Simulation summary

WC predicts that MgZn2O3 [Imm2] has a calculated smallest direct gap of 1.340 eV. In the lab, MgZn2O3 (alloy, P63mc) shows a band gap of 3.99 eV (film, optical transmission).

PET-MAD-S 1.6+D3(BJ) (machine-learned potential) predicts that Sn3S5Se [P3m1] (under 1.5 GPa) has an average volume per atom of 22 Å^3/atom.

SevenNet-l3i5+D3(BJ) (machine-learned potential) predicts that WSnS4 [P-6m2] (remark: without LO-TO splitting) has a highest phonon wavenumber at q = 0 (without LO–TO splitting) of 412 cm-1.

r2SCAN gives RuNiSi [F-43m] (remark: without LO-TO splitting) a highest phonon wavenumber at q = 0 (without LO–TO splitting) of 292 cm-1.